At the r2SCAN+rVV10 level, Ra2AgBr6 (P21/c) shows a formation energy of -1.76 eV/atom.
At the r²SCAN level, SrPd₃AgIn (P6̄m2, #187) shows an absorption of a small sphere in water (400 to 700 nm) of 22 μm²/μm³ and an absorption of a small sphere in water (700 to 1350 nm) of 5.7 μm²/μm³.
According to r²SCAN, La₄Ag₃Sn (I4/mmm, #139) has a mean Bader basin volume (La) of 25.2 Å³, a mean Bader basin volume (Ag) of 30.5 Å³ and a mean Bader basin volume (Sn) of 37.3 Å³.
At the r2SCAN+U+rVV10 level, Cs₆VCl₈ (Fm3̄m, #225) shows a field gradient Vzz (Cs) of 9.78 ×10²¹ V/m², a field gradient's asymmetry (Cs) of 0.60, a quadrupole coupling size (Cs) of 0.811 MHz, a highest NQR line (Cs) of 0.167 MHz and a field gradient Vzz (V) of 0.00 ×10²¹ V/m².
According to r2SCAN+U, Rb2UCl6 (P21/c) has a volume of 34.7 Å³/atom.
At the r²SCAN level, ordered Hf₀.₅Zr₀.₅Au₃ (Pmm2, #25) shows a volume of 18.1 Å³/atom.
At the r²SCAN level, CeReH₉ (P6₃/mmc, #194) shows a mean Bader charge (Ce) of 1.82 e, a mean Bader charge (Re) of 1.19 e and a mean Bader charge (H) of -0.33 e.
Experiment gives CaSnO3 (R-3) a band gap of 4.4 eV (powder, optical absorption). At the HSE06 level, ilmenite-type CaSnO₃ shows a calculated band gap of 4.80 eV.
At the r2SCAN+rVV10 shifted to the HSE06 gap level, C₇H₇NO₃ (P1̄, #2) shows an onset of direct absorption at 1 per μm of 3.23 eV, a calculated onset above band gap of 0.17 eV, an onset of direct absorption at 10 per μm of 3.33 eV, a direct absorption at 589 nm of 0.00 per μm and an efficiency of an ideal solar cell 0.5 μm thick by direct absorption of 2.5 %.
According to r²SCAN, Ba₂PrRuO₆ (Fm3̄m, #225) has a mean Bader charge (Ba) of 1.59 e, a mean Bader charge (Pr) of 2.14 e, a mean Bader charge (Ru) of 2.16 e and a mean Bader charge (O) of -1.25 e.
At the r²SCAN level, TiRhPdCu (F4̄3m, #216) shows a volume of 13.8 Å³/atom.
At the r2SCAN+rVV10 level, C₁₄H₁₄O₂Se (P1̄, #2) shows an electron effective mass of 2.70 m_e.
According to r2SCAN+rVV10, OsO₃F₂ (P2₁/c, #14) has a calculated least direct gap of 2.84 eV and a calculated band gap with spin-orbit coupling of 2.68 eV.
According to r²SCAN, Mg₆AgGa (I4/mmm, #139) has an absorption of a small sphere in water (400 to 700 nm) of 5.6 μm²/μm³ and an absorption of a small sphere in water (700 to 1350 nm) of 1.8 μm²/μm³.
According to r²SCAN, SrPd₂InSn (P2₁/m, #11) has a volume of 23.4 Å³/atom.
According to HSE06, C19H17NO3 (P-1) has a calculated band gap of 2.78 eV.
At the r²SCAN level, CoNi₄Pt (Imma, #74) shows a magnetic moment of 0.87 μB/atom.
At the r²SCAN level, TiAuB (Cmcm, #63) shows an interband ε2 (3 eV) of 15 and an interband ε2 (5 eV) of 12.
According to r2SCAN + spin-orbit coupling, C₆H₉N₂O₅P (Cc, #9) has a r2SCAN gap with the coupling of 3.36 eV.
At the r2SCAN+rVV10 level, PbIrF₇ (P1̄, #2) shows a magnetic moment of 0.00 μB/atom.
At the HSE06 level, Y₃PdO₆ (R3̄, #148) shows a calculated band gap of 2.45 eV.
At the r²SCAN level, Sr2Ni2Au (Immm) shows a mean Bader charge (Sr) of 1.27 e, a mean Bader charge (Ni) of -0.66 e and a mean Bader charge (Au) of -1.22 e.
According to r²SCAN, TiIr (P4/mmm) has a states at Fermi level with spin-orbit coupling of 0.94 per eV per atom and a cohesive energy with spin-orbit coupling of 6.44 eV/atom.
At the r²SCAN level, Ba₄PtAu (P4/mmm, #123) shows a nearest neighbours (Ba–Pt) of 3.33 Å and a nearest neighbours (Ba–Au) of 3.41 Å.
At the r2SCAN+U level, Cu4MgGa2Al2O4(AsO4)4 (P1) shows a plasma frequency of 0.18 eV, a rms Fermi velocity of 0.20 ×10⁵ m/s, a resistivity times mean free path of 348 ×10⁻¹⁶ Ω m², a lowest plasma frequency of 0.12 eV, a highest plasma frequency of 0.24 eV and a resistivity times mean free path along best axis of 209 ×10⁻¹⁶ Ω m².
At the r2SCAN+U level, BaY₂CuO₅ (Pnma, #62) shows a field gradient Vzz (Ba) of 11.4 ×10²¹ V/m², a field gradient's asymmetry (Ba) of 0.01, a quadrupole coupling size (Ba) of 64.8 MHz, a highest NQR line (Ba) of 32.4 MHz, a field gradient Vzz (Cu) of -13.5 ×10²¹ V/m² and a field gradient's asymmetry (Cu) of 0.02.
According to r2SCAN+U, MoP₂O₇ (P2₁, #4) has a nearest neighbours (P–O) of 1.49 Å and a nearest neighbours (Mo–O) of 1.99 Å.
According to r²SCAN, PuNi3-type NdIr₃ has a formation energy of -0.58 eV/atom.
At the r²SCAN level, Ca₅Cu₂Sn₅ (Immm, #71) shows a mean Bader charge (Ca) of 1.34 e, a mean Bader charge (Cu) of -0.50 e and a mean Bader charge (Sn) of -1.14 e.
At the r2SCAN+rVV10 level, PdAu₄Bi₁₀ (R3̄m, #166) shows a volume of 27.9 Å³/atom.
According to r²SCAN, NiIr₂Zn₃ (Cmmm, #65) has a reflectance (450 nm) of 50 %, a reflectance (550 nm) of 54 %, a reflectance (633 nm) of 54 % and a reflectance (650 nm) of 54 %.
At the HSE06 level, Cs₂MnSiO₄ (Cmc2₁, #36) shows a calculated least direct gap of 4.05 eV.